DFT results

When the (010) VW₂CN₂ surface (Amm2) (7.1 Å thick layer) is calculated with PBEsol, the surface energy is 3.06 J/m².

We ran SevenNet-l3i5 (machine-learned potential) on HfZr₄Ti₂N₇ (Cm) and found that its GH is 126.5 GPa, its Young's modulus (Voigt–Reuss–Hill average) is 323.5 GPa and its Voigt-Reuss-Hill Poisson ratio ν_VRH is 0.279.

We ran PW91 on the (001) pyrite-type osmium diselenide surface (5.9 Å thick layer) and found that its calculated electronic band gap is 0.21 eV.

We ran r²SCAN+rVV10 on an ultrathin sheet of HfTe₅ (hafnium pentatelluride) (Cmcm) (2 ML) and found that its calculated electronic band gap is 0.00 eV. In the lab, bulk HfTe5 (Cmcm) shows a band gap of 0.01 eV (single crystal, 4.2 K, magneto-infrared Landau level spectroscopy).

We ran PBEsol on a substitutional selenium impurity at the iodine site (Se_I) in ordered RbBr₀.₅I₀.₅ (P4/mmm) (1/8 substitution) and found that its net spin magnetic moment per cell is 1 μB and its max. atomic spin moment ms is 0.341 μB.

We ran LDA on a substitutional chlorine impurity at the oxygen site (Cl_O) in tetragonal barium dioxide (I4/mmm) (6.25% Cl doping) and found that its calculated widest band gap in the vicinity of the Fermi level is 2.608 eV and its calculated energy gap between occupied and unoccupied states is 0.051 eV.

We ran LDA on the (100) InScO₃ surface (C2/m) (17.2 Å thick layer) (remark: doubtful: it includes the strain energy of another functional's geometry) and found that its surface energy is 1.33 J/m².

We ran LDA on an ultrathin sheet of Bi₃Se₄ (R-3m) (2 ML) and found that its electron work function is 4.87 eV.

We ran PBEsol on ordered Sn₁.₅Ge₂Si₀.₅C (Cm) and found that its volume is 20.9 Å³/atom.

When the (110) surface of IrMoO5 (Amm2) (4.1 Å film) is calculated with PBEsol (remark: doubtful), the electronic DOS in a window of about ±0.2 eV centered on the Fermi energy is 0.180 states/eV per atom.

When alpha-PbO2-type tin(IV) oxide is calculated with PBEsol, the volume is 11.9 Å³/atom. Experiment gives SnO2 (P42/mnm) a volume of 11.92 Å³/atom (diffraction).

When the neutral copper vacancy (V_Cu) (5-fold site) in SrCu₂Sb₂ (P4/nmm) (30-atom host supercell) is calculated with PBE+D3, the electronic DOS in a window of about ±0.4 eV centered on the Fermi energy is 0.328 states/eV per atom.

We ran HSE06 on a (010)-oriented surface of AgCuS (copper silver sulfide) (Cmcm) (13.5 Å thick layer) and found that its calculated minimum direct band gap is 1.707 eV. In experiments on bulk AgCuS (room-temperature orthorhombic (beta), Cmc21), the band gap is 0.9 eV (optical diffuse reflectance).

When Sn4S3Se3Te2 (Pm) is calculated with PBEsol, the volume is 26.3 Å³/atom.

We ran PBE+D3(BJ) on a neutral copper interstitial defect (Cuᵢ) in Se (elemental selenium) (P3₁21) (27-atom host supercell) and found that its calculated energy gap between occupied and unoccupied states is 0.000 eV.

We ran PBE on YInGa₄Al₂N₈ (Pm) and found that its me* is 0.19 m_e.

When the (001) surface of galena (PbS) (Fm-3m) (18.0 Å film) is calculated with r2SCAN, the ionization potential (IP) is 4.58 eV. In the lab, PbS (Fm-3m) shows an ionisation energy of 5 eV (photoemission threshold).

We ran r2SCAN on the (110) D03 triiron aluminide surface (8.0 Å thick layer) and found that its electron work function is 4.78 eV.

We ran HSE06@PBE on skippenite (Bi₂Se₂Te) and found that its calculated minimum direct band gap is 0.951 eV. As measured, Bi2Se2Te (alloy, R-3m) has a band gap of 0.25 eV (ARPES at 10-80 K).

We ran HSE06@PBE on a sheet of MgHgI4 (P21/m) (1 layer) and found that its calculated minimum direct band gap is 3.008 eV.

When ordered LiTa₀.₅Nb₀.₅O₃ (R3) is calculated with MACE-MPA-0 (machine-learned potential), the enthalpy of mixing ΔH_mix from the R3c end members LiNbO₃ and LiTaO₃ is -5.428 meV atom⁻¹.

When a neutral As vacancy (next to 1 As, 2 Os and 1 Ru) in OsRuAs4 (P2/m) (24-atom cell) is calculated with PBEsol (remark: doubtful), the net spin magnetic moment per cell is 0.326 μB and the max. atomic spin moment ms is 0.031 μB.

We ran HSE06@PBE on monoclinic tungstic oxide (P2₁/c) and found that its calculated widest band gap in the vicinity of the Fermi level is 3.037 eV and its calculated energy gap between occupied and unoccupied states is 3.037 eV. When it is measured, the band gap is 2.7 eV (n-type).

We ran PBE+D3 on Ag₃HgLi₁₂ (Pm-3m) (remark: doubtful: it includes the strain energy of another functional's geometry) and found that its enthalpy of mixing ΔH_mix from the Fm-3m end members HgLi₃ and AgLi₃ is 2.218 meV atom⁻¹.